Calculated properties

Task: estimate the PBE result for Zn₃Mg₂SeTe₄ (Cm, monoclinic).
Answer: a-axis length 7.607 Å, unit cell dimension b 4.392 Å and lattice parameter c 18.22 Å

Task: estimate the PBE result for TaInSr₂O₆ (P4/mmm, tetragonal).
Answer: a-axis length 4.112 Å, lattice parameter c 8.379 Å, crystal density 6.645 g/cc, average nearest-neighbor distance 2.167 Å and average distance between Sr and its 12 nearest neighbours 2.937 Å

Task: estimate the r2SCAN+D3(BJ) result for Pt₃TeSe₅ (P3m1, trigonal).
Answer: a-axis length 3.790 Å and lattice parameter c 15.51 Å

Q: What does r2SCAN give for nitrogen on the carbon site (site 2 of 2) in Al₂Ta₃Zr₃C₄ (P3̄m1, trigonal) (25% N substitution)?
A: The a-axis length is 3.183 Å, the lattice parameter c is 19.52 Å, the ⟨d⟩ from the doped site to its 6 NNs is 2.272 Å and the change in average atomic volume is -1.331 %.

Q: What does LDA give for PtK₂S₂ (Immm, orthorhombic)?
A: The a-axis length is 3.583 Å, the unit cell dimension b is 6.865 Å, the lattice parameter c is 9.170 Å, the crystal density is 4.968 g/cc, the average nearest-neighbor distance is 2.673 Å and the shortest interatomic distance d_min is 2.344 Å.
Measurements on PtK2S2 (Immm) find a = 3.59 Å (diffraction, on the paper's own axes).

Q: What does PBEsol give for Ti2SiGe (C2/m)?
A: The a-axis length is 4.367 Å, the unit cell dimension b is 3.639 Å, the lattice parameter c is 7.520 Å, the crystal density is 5.480 g/cc, the average nearest-neighbor distance is 2.593 Å and the conventional-cell β is 94.89 °.

Task: estimate the PBEsol result for GaNbO₄ (gallium orthoniobate) (I4̄m2, tetragonal).
Answer: a-axis length 3.812 Å, lattice parameter c 10.04 Å, crystal density 5.159 g/cc, average nearest-neighbor distance 1.963 Å and average distance between Nb and its 6 nearest neighbours 1.972 Å

Task: estimate the PBE result for indium on the tin site (next to 3 Ge and 1 Sn) in Sn₂SiGe₃ (P3m1, trigonal) (1/12 substitution).
Answer: a-axis length 4.206 Å, lattice parameter c 21.23 Å, ⟨d⟩ from the doped site to its 4 NNs 2.657 Å and change in average atomic volume -0.328 %

Task: estimate the r2SCAN result for arsenic on the tellurium site in CdPbSTe (R3m, rhombohedral) (14.3% As substitution).
Answer: a-axis length 4.215 Å, lattice parameter c 20.82 Å, ⟨d⟩ from the doped site to its 6 NNs 2.915 Å and change in average atomic volume -1.697 %

Task: estimate the PBEsol result for PtPdSi2 (P21/m).
Answer: a-axis length 5.542 Å, unit cell dimension b 3.562 Å, lattice parameter c 5.967 Å, crystal density 10.08 g/cc, average nearest-neighbor distance 2.425 Å and conventional-cell β 90.13 °

Task: estimate the PBE result for La2O3 (P6/mmm).
Answer: a-axis length 6.372 Å and lattice parameter c 3.287 Å

Q: What does PBE+D3(BJ) give for WNbS₄ (Pmmn, orthorhombic)?
A: The a-axis length is 3.230 Å, the unit cell dimension b is 11.94 Å, the lattice parameter c is 5.606 Å, the crystal density is 6.220 g/cc, the average nearest-neighbor distance is 2.417 Å and the mean interlayer spacing ⟨d⟩ is 5.971 Å.

Task: estimate the r2SCAN result for Sn substituting for Al (site 2 of 3) in HAl5O8 (P63mc) (1 in 10).
Answer: a-axis length 5.664 Å, lattice parameter c 9.109 Å, ⟨d⟩ from the doped site to its 6 NNs 2.190 Å and change in average atomic volume 7.248 %

Q: What does PBEsol give for TaNb2N3 (P-6m2)?
A: The a-axis length is 2.930 Å and the lattice parameter c is 8.584 Å.

Task: estimate the PBEsol result for ReSr₂LiO₆ (I4/m, tetragonal).
Answer: a-axis length 5.510 Å, lattice parameter c 7.972 Å, crystal density 6.373 g/cc, average nearest-neighbor distance 2.041 Å and average distance between Sr and its 12 nearest neighbours 2.785 Å

Task: estimate the PBE result for antimony on the zinc site (site 1 of 2) in 4H-zinc monosulfide (1/16 substitution).
Answer: a-axis length 3.867 Å, lattice parameter c 12.88 Å, ⟨d⟩ from the doped site to its 4 NNs 2.703 Å and change in average atomic volume 3.258 %

Task: estimate the PBE result for indium monoantimonide-I.
Answer: a-axis length 6.637 Å
As measured, it has a = 6.48 Å (cubic).

Task: estimate the PBE result for Ti₅C₂N₃ (Immm, orthorhombic).
Answer: a-axis length 3.032 Å, unit cell dimension b 4.274 Å, lattice parameter c 15.16 Å, crystal density 5.162 g/cc, average nearest-neighbor distance 2.126 Å and shortest interatomic distance d_min 2.121 Å

Q: What does r2SCAN give for Cu3Sn (P63/mmc)?
A: The a-axis length is 5.537 Å, the lattice parameter c is 4.239 Å, the crystal density is 9.129 g/cc, the average nearest-neighbor distance is 2.610 Å and the shortest interatomic distance d_min is 2.572 Å.
Measurements on Cu3Sn (orthorhombic Cu3Ti type, Pmmn) find a density of 8.9 g/cm³.

Task: estimate the PBE+D3(BJ) result for GaInS₂ (P6̄m2, hexagonal).
Answer: a-axis length 3.730 Å and lattice parameter c 15.86 Å

Task: estimate the PBEsol result for CrTaO₄ (chromium(III) tantalate) (Cmmm, orthorhombic).
Answer: a-axis length 6.448 Å, unit cell dimension b 6.555 Å, lattice parameter c 3.039 Å, crystal density 7.678 g/cc, average nearest-neighbor distance 1.974 Å and shortest interatomic distance d_min 1.969 Å

Task: estimate the PBEsol result for fluorine on the oxygen site in rutile ruthenia (6.25% F substitution).
Answer: a-axis length 4.481 Å, lattice parameter c 3.104 Å, ⟨d⟩ from the doped site to its 3 NNs 2.079 Å and change in average atomic volume 0.932 %

Q: What does PBEsol give for a substitutional manganese atom in fcc iridium (Fm3̄m, cubic) (1/27 substitution)?
A: The a-axis length is 3.824 Å, the ⟨d⟩ from the doped site to its 12 NNs is 2.677 Å and the change in average atomic volume is -0.700 %.

Q: What does PBEsol give for nickel on the copper site in gamma-copper monobromide (1/16 substitution)?
A: The a-axis length is 5.601 Å, the ⟨d⟩ from the doped site to its 4 NNs is 2.382 Å and the change in average atomic volume is -0.425 %.